Computed values

DFT (PBEsol) run on KVO3 [No. 15] finished: mass per unit volume = 2.71 g/cm3 [experimental value: KVO3 (orthorhombic, Pbcm): density 2.9 g/cm³ (directly measured)]
DFT (r2SCAN) run on MoP [No. 109] finished: volume per atom = 14 Å^3/atom [experimental value: MoP (P-6m2): volume 14.35 Å³/atom (diffraction)]
r2SCAN+U+rVV10 run on Rb2CuMnCl6 [No. 12] (remark: the magnetic order is undecided) finished: site magnetic moment (max.) = 4.44 μB, Js = 0.18 T, energy of the lowest non-ferromagnetic order relative to the ferromagnetic state = -10 meV per magnetic atom
r2SCAN+rVV10 run on RbGeBr3 [P212121] finished: volume per atom = 32 Å^3/atom [experimental value: RbGeBr3 (Pna21): volume 34.80 Å³/atom (diffraction)]
DFT (r2SCAN) run on Co2NiSi [No. 216] finished: net spin moment = 0.9 μB per atom
DFT (r2SCAN) run on CaPt2Ge2 [No. 129] finished: volume per atom = 19 Å^3/atom
DFT (PBE) run on SrPtSi [No. 194] finished: volume per atom = 24 Å^3/atom
DFT (r2SCAN) run on PuPdAs [No. 194] finished: volume per atom = 21 Å^3/atom